1. L12 AuAg3 (Pm-3m): PBEsol formation energy 0.0 eV/atom
2. elpasolite cesium sodium lanthanum chloride: PBE formation energy -2.2 eV/atom [experiment: formation enthalpy -2391 kJ/mol (ideal cryolite (elpasolite), cubic, single crystal, 298 K, solution calorimetry with thermochemical cycle)]
3. Sr2HfZrO6 (Amm2): MACE-MPA-0 (machine-learned potential) formation energy -3.4 eV/atom
4. BiYO2Te (I4mm): PBE formation energy -1.9 eV/atom
5. AlGaS3 (R3c): RPBE (remark: doubtful: it includes the strain energy of another functional's geometry) formation energy -0.7 eV/atom
6. FeMn2CSi (P4/mmm): LDA (remark: doubtful: it includes the strain energy of another functional's geometry) formation energy -0.2 eV/atom
7. indium monotelluride (InTe), 2D form: r2SCAN formation energy -0.5 eV/atom
8. GaAl2H9 (P-3m1): PET-MAD-S 1.6 (machine-learned potential) formation energy 0.1 eV/atom
9. RuCoPdSi6 (Imm2): PBEsol formation energy -0.4 eV/atom
10. WSTe (P1): MACE-MPA-0+D3(BJ) (machine-learned potential) formation energy -0.4 eV/atom
11. Sm4FeCd (F-43m): PBE formation energy -0.1 eV/atom
12. In4AlAsSb4 (R3m): LDA (remark: doubtful: it includes the strain energy of another functional's geometry) formation energy -0.1 eV/atom
13. TiHfCN (P4/mmm): r2SCAN (remark: doubtful: it includes the strain energy of another functional's geometry) formation energy -1.5 eV/atom
14. CdSn5S6 (Cmm2): vdW-DF-cx (remark: doubtful: it includes the strain energy of another functional's geometry) formation energy -0.4 eV/atom
15. Zn4S3Se (P3m1): PBE formation energy -0.8 eV/atom
16. SrCaTa2O6 (I-42m): PBEsol (remark: doubtful: it includes the strain energy of another functional's geometry) formation energy -3.1 eV/atom